Calculated properties

* NbZr₃Ti₂N₆ [P-3m1]: HSE12 computed band-gap energy 0.00 eV
* Ba2Mg2As2O [I4/mmm]: r²SCAN0 computed band-gap energy 1.83 eV
* Si₂C₃ [I-4m2], at 5 GPa: DD-r²SCANH computed band-gap energy 2.35 eV
* PtGeTe [P2₁3]: PBEsol0 computed band-gap energy 1.18 eV
* BeOsGe [I4mm], on the lattice of BeOsSi: DFT-PBEsol computed band-gap energy 0.35 eV
* Pb₂SeTe [R-3m]: DFT-HSE06 computed band-gap energy 0.94 eV; vs expt.: PbSe0.5Te0.5 (alloy, Fm-3m): band gap = 0.3 eV (300 K, optical gap)
* FeAs₂ [Pnnm], at 4 GPa: HSEsol (remark: doubtful: the k-points may have missed a band edge, or a crossing of bands) computed band-gap energy 1.21 eV; vs expt.: FeAs2 (marcasite/loellingite type, Pnnm) at ambient pressure: band gap = 0.22 eV (thermal gap, from slope Eg/2kT, intrinsic above 170 K, resistivity vs temperature)
* Zr₂TaCN [C2]: DFT-PBEsol computed band-gap energy 0.00 eV